Simulation summary

Within GGA-PBE, full-Heusler MnCo2Ge is found to have a density of states within about 0.2 eV of the Fermi level of 0.329 states/eV per atom, a mean Fermi velocity of 5.017 10⁵ m/s, a spin polarisation near the Fermi level of 96.03 % and a largest spin moment on one atom of 3.055 μB. As measured, it has an ordered moment of 3.25 μB (for Mn, XMCD).

Within GGA-PBEsol, intermetallic NbMo (space group No. 65) is found to have a density of states within about 0.2 eV of the Fermi level of 0.624 states/eV per atom and a mean Fermi velocity of 7.514 10⁵ m/s.

Within LAK, calcium silver arsenide (CaAgAs) (space group No. 194) (at the lattice parameters of SrAgAs) is found to have a density of states within about 0.2 eV of the Fermi level of 0.006 states/eV per atom.

PbSiGe2 (space group No. 115) (under biaxial strain of +1% in the (001) plane, other dimensions fixed) was studied in GGA-PBEsol, where its density of states within about 0.2 eV of the Fermi level equals 0.092 states/eV per atom, its energy relative to the unstrained cell equals 1.986 meV/atom and its mean in-plane stress, positive in tension equals 1.248 GPa.

Within LDA, hafnium zirconium nitride (HfZr2N3) (space group No. 71) is found to have a density of states within about 0.2 eV of the Fermi level of 0.317 states/eV per atom.

ordered Cd0.5Hg0.5O (space group No. 123) (uniaxial strain ε = +0.75% along [100]) was studied in GGA-PBEsol, where its density of states within about 0.2 eV of the Fermi level equals 0.170 states/eV per atom, its mean Fermi velocity equals 3.655 10⁵ m/s, its energy relative to the unstrained cell equals 0.188 meV/atom and its uniaxial stress, positive in tension equals 0.629 GPa.

Within GGA-PBE, Ni2P (space group P-62m) (on the lattice of Mn2P) is found to have a density of states within about 0.2 eV of the Fermi level of 0.684 states/eV per atom.

Ba2GaSbO6 (space group No. 123) (at the lattice parameters of Ba2InSbO6) was studied in r²SCAN (remark: doubtful), where its density of states within about 0.2 eV of the Fermi level equals 0.011 states/eV per atom.

Within SCAN, intermetallic Ti2TaNbW4 (space group No. 10) (uniaxial strain ε = +1.5% along [100]) is found to have a density of states within about 0.2 eV of the Fermi level of 1.044 states/eV per atom.

Within PBE+D2, a 2D slab of indium telluride (In2Te3) (in-plane εxx = εyy = +1%) is found to have a density of states within about 0.2 eV of the Fermi level of 0.393 states/eV per atom.

GaAlSb2 (space group C2/m) (+1% biaxial strain in the (001) plane) was studied in revPBE (remark: doubtful: the k-mesh, or the interpolation on it, may be too coarse), where its density of states within about 0.2 eV of the Fermi level equals 0.354 states/eV per atom and its mean Fermi velocity equals 9.598 10⁵ m/s.

Within GGA-PBEsol, intermetallic Ni2CuSn (space group No. 40) ((001) in-plane biaxial strain of +1.2%) is found to have a density of states within about 0.2 eV of the Fermi level of 0.592 states/eV per atom, an energy relative to the unstrained cell of 3.044 meV/atom and a mean in-plane stress, positive in tension of 3.110 GPa.

WAs2 (space group C2/m) was studied in LDA, where its density of states within about 0.2 eV of the Fermi level equals 0.396 states/eV per atom.

In4BrSe2S (space group No. 8) was studied in GGA-PBE, where its density of states within about 0.2 eV of the Fermi level equals 0.503 states/eV per atom.

Within r²SCAN, manganese vanadium nitride (MnVN2) (space group No. 166) is found to have a density of states within about 0.2 eV of the Fermi level of 0.556 states/eV per atom, a mean Fermi velocity of 3.490 10⁵ m/s, a spin polarisation near the Fermi level of 28.97 % and a largest spin moment on one atom of 3.328 μB.

Within GGA-PBEsol, a 2D slab of VOBr is found to have a density of states within about 0.2 eV of the Fermi level of 0.793 states/eV per atom, a spin polarisation near the Fermi level of 99.57 % and a largest spin moment on one atom of 1.476 μB.